| Formula | Space group | Case | measured | Functional | Computed VBM–CBM gap [eV] |
|---|---|---|---|---|---|
| SiP | C2/m | - | SiP (Cmc21): band gap = 1.71 eV | r2SCAN+rVV10 | 1.2 |
| orthorhombic Pb2HfSnO6 | Imm2 | - | - | HSE06 | 2.9 |
| orthorhombic Mg3BeSeTe3 | Pmm2 | - | - | ωB97X | 7.2 |
| monoclinic ScInAl2N4 | C2/m | - | - | HSE06 | 3.2 |
| beta-Sn | I41/amd | uniaxial strain ∥ [110]: -3% | unstrained Sn (I41/amd): band gap = 0 eV (a metal, no gap) | HISS+SOC | 0.0 |
| GaAlB2N4 | R3m | - | - | LDA | 2.7 |
| orthorhombic Ta3W2Ru | Cmm2 | - | - | r2SCAN+rVV10 | 0.0 |
| orthorhombic LaMn2Ge2N | Cmmm | - | - | HSE06 | 0.0 |
| cubic CdRh2Al | Fm-3m | - | - | HISS | 0.0 |
| trigonal CaAl2C2 | P-3m1 | - | - | M06-SX | 1.7 |
| monoclinic LiCa2La3Co3Cu3 | C2 | - | - | HSE06 | 0.0 |
| trigonal Ba3HfZr2O9 | P-3m1 | - | - | HSE06 | 4.9 |
| trigonal Sr3Ag2Mg2P4 | P-3m1 | - | - | HSE06 | 0.8 |
| tetragonal AgCuTl2S4 | I-42m | - | - | HSE06 | 0.2 |
| orthorhombic SrCa2SSe2 | Immm | (001) in-plane biaxial strain of -3.6%, no out-of-plane cell relaxation | - | DD-RSH-CAM+SOC | 3.2 |
| rhombohedral SnGe2C | R3m | at 6 gigapascals | - | HSE06 | 0.0 |
| InScO3 | R32 | - | - | mBJ | 4.9 |
| triclinic Ti4Ta4CrMo | P-1 | (001) plane strained biaxially by -2.4% | - | r2SCAN | 0.0 |
| rhombohedral LuZnPO | R-3m | uniaxial strain ∥ [1-100]: -0.8% | - | r2SCAN0 | 2.5 |
| M-type LuTaO4 | C2/c | - | - | B1WC | 5.5 |
| monoclinic Ca2Cu2Ga | C2/m | - | - | HSE12s | 0.0 |
| scheelite LuNbO4 | I41/a | - | - | HSE06 | 5.4 |
| tetragonal Hg4S3Te | P-4m2 | - | - | HSE06 | 0.0 |
| trigonal BaCoAsO6 | P312 | - | - | SOGGA | 0.0 |
| cubic TiNi4Au | F-43m | - | - | LDA | 0.0 |
| Lu2O3 | R-3 | - | Lu2O3 (cubic, Ia-3): band gap = 5.8 eV | TASK | 6.1 |
| rhombohedral Zn2Ga2O5 | R3m | (10-10) in-plane biaxial strain of +3%, no out-of-plane cell relaxation | - | HSE06 | 2.7 |
| SrScTe3 | C2/m | - | - | HSE06 | 1.7 |
| tetragonal Rh3Pd | I4/mmm | - | - | HSE06 | 0.0 |
| AgAuAl2O4 | P-6m2 | +1% uniaxial strain along [0001] | - | HSE06 | 1.5 |
| tetragonal Rb4SSe | P4/mmm | using the K4SSe cell parameters | - | HSE06 | 3.1 |
| MnPdCuGe2 | I-4m2 | - | - | r2SCAN | 0.0 |